Computed values

Pt3Co15Mo3NbTa2 (space group P1) | PBEsol | E_f -0.2 eV per atom
ZnAg8Au2 (space group C2/m) | LDA | theoretical Eg 0.0 eV
ZnCoIrZr (space group F-43m), Mn(Ir), 1 out of 8 | r2SCAN (remark: doubtful: the cells may be in different spin or electronic states, so their differences needn't come from the stated change) | near-Fermi-level density of states (DOS, window half-width ≈ 0.4 eV) 0.537 states/eV per atom | total spin moment per cell 6.428 μ_B
AgCuF6 (space group R-3), (11-20) surface, 7.9 Å film | HSE06 | CBM depth below vacuum 8.9 eV
BaY2O2 (space group I4/mmm), (100) surface, 7.9 Å film | PBEsol | surface energy per unit area 0.8 J/m^2
Ga4Zn3AuY2 (space group P-4m2), neutral C(i), periodic cell with 30 atoms | HSE06 | near-Fermi-level density of states (DOS, window half-width ≈ 0.4 eV) 0.273 states/eV per atom
AgAu2Mn(100) slab (space group I-4m2), thickness t = 4.0 Å | PBEsol+SOC | max. atomic spin moment ms 4.156 μ_B | maximum absolute local orbital moment 0.019 μ_B
tetragonal MnKF3 (space group I4/mcm) | PBEsol+U (remark: not the ground state) | magnetization M 1.0 μ_B/atom
chalcopyrite InAgTe2, Co(Ag), 1 out of 8 | r2SCAN | length of lattice vector a 6.487 Å | lattice parameter c 12.81 Å | mean dopant-site bond length (CN = 4) 2.588 Å | atomic volume change ΔΩ/Ω0 -1.197 %
Sc2Rh5P2 (space group P4/mmm), neutral Rh interstitial, 36-atom cell | r2SCAN | near-Fermi-level density of states (DOS, window half-width ≈ 0.4 eV) 0.429 states/eV per atom
Cu4Ni (space group I4/mmm) | HSE06 (remark: doubtful: it includes the strain energy of another functional's geometry) | E_f 0.1 eV per atom
delafossite CuScO2 (space group R-3m), Au(Cu), 25% Au doping | B1WC | theoretical largest eigenvalue gap in the neighborhood of the Fermi level 3.286 eV | theoretical occupied-unoccupied gap 3.286 eV; vs experimental value: undoped CuScO2 (3-layer polytype, R-3m): optical gap = 3.88 eV (powder, UV-vis absorption spectra)
ZnHgCd3S5 (space group R3m) | HSE06 | theoretical Eg 1.6 eV
BiGaTeO6 (space group P312), (11-20) surface, 10.4 Å film | HSE06 | theoretical Eg 3.6 eV; vs experimental value: bulk BiGaTeO6 (P312): band gap = 3.49 eV (298 K, UV-vis diffuse reflectance)
Al3Ga5P5As3 (space group P1), Zn(Al) (next to 1 As, 1 Ga and 2 P), 1 out of 6 | r2SCAN+SOC (remark: doubtful: it includes the strain energy of another functional's geometry) | energy of substitution 1.0 eV
Mo3VGe5Si3 (space group Pm) | r2SCAN | length of lattice vector a 6.249 Å | lattice parameter b 3.365 Å | lattice parameter c 8.525 Å